Simulation summary

Ga₅In₂PSb₆ [R3m, no. 160], +2.4% [0001] uniaxial strain by N12 => volume 29 Å³/atom
HfCo3B2 [P6/mmm] by optB88-vdW => volume 10 Å³/atom [measured: volume 10.27 Å³/atom (diffraction)]
Ni₂YGe [P6₃/mmc, no. 194] by DFT-PBEsol => volume 16 Å³/atom
BiS2 [C2/m], +0.8% uniaxial strain along [001] by r²SCAN+D3(BJ) => volume 24 Å³/atom
ZrSc₂Cd [P4/mmm, no. 123] by BEEF-vdW => volume 23 Å³/atom
Ni₃S₂ [Cmcm, no. 63] by DFT-r2SCAN => volume 12 Å³/atom [measured: Ni3S2 (R32): volume 13.50 Å³/atom (diffraction)]
Al₃Co₂ [P3̄m1, no. 164] by DFT (LDA) => volume 13 Å³/atom
CoFe₃ [Immm, no. 71], (010) biaxial strain, ε = +3% by MACE-MPA-0 (machine-learned potential) => volume 12 Å³/atom
HgPtF₆ [R3̄, no. 148], +1.6% [0001] uniaxial strain by DFT-PBEsol => volume 14 Å³/atom
V3Co [Pm-3n], +1% biaxial strain in the (110) plane by DFT-r2SCAN => volume 12 Å³/atom
Pd₂EuSi₂ [P4/nmm, no. 129] by DFT-HSE06 => volume 18 Å³/atom
Co2ZnSn4 [R-3m] by PET-OMat-S (machine-learned potential) => volume 20 Å³/atom
AgCd2InSe4 [Cm] by DFT-r2SCAN => volume 29 Å³/atom
Ruddlesden-Popper SnBa₂O₄ [I4/mmm, no. 139] by DFT (LDA) => volume 16 Å³/atom [measured: volume 16.17 Å³/atom (diffraction)]
ZrSnSi2O8 [I-4], -1.5% biaxial strain in the (001) plane by rigid-ion Morse (force field) => volume 10 Å³/atom
Mg6Te5Se [C2/m] by r²SCAN+SOC => volume 25 Å³/atom